Simulation summary

[revTPSS] cubic perovskite lead titanium oxide: hole eff. mass (directional harmonic avg.) = 0.417 mₑ
[GGA-PBEsol] YZnGaO4 in R3m, rhombohedral, -1.6% (10-10) biaxial strain (remark: doubtful): hole eff. mass (directional harmonic avg.) = 1.578 mₑ
[PBE+D3(BJ)] WS2 (tungsten disulphide) in P63/mmc, hexagonal, under uniaxial strain of -1.2% in the [11-20] direction: hole eff. mass (directional harmonic avg.) = 0.647 mₑ, strain-induced change in total energy = 2.058 meV per atom, uniaxial stress (+ tensile, − compressive) = -3.048 GPa [experiment: WS2 (single-layer 2H, P63/mmc): hole mass 0.45 m_e (monolayer, doped, 85 K, ARPES)]
[LAK] Mg4SnSiO8 in F-43m (remark: doubtful): hole eff. mass (directional harmonic avg.) = 3.497 mₑ
[GGA-PBE] Sc2PbTiO6 in P4/mmm, tetragonal, fixed Sc2PbHfO6 cell (remark: doubtful): hole eff. mass (directional harmonic avg.) = 0.975 mₑ
[SCAN] SnWO5 in I4mm, tetragonal (remark: doubtful): hole eff. mass (directional harmonic avg.) = 1.517 mₑ
[GGA-PBE] GaYN2 in Cm, monoclinic (remark: doubtful): hole eff. mass (directional harmonic avg.) = 2.279 mₑ
[GGA-PBE] MgZn7O8 in R3m: hole eff. mass (directional harmonic avg.) = 0.520 mₑ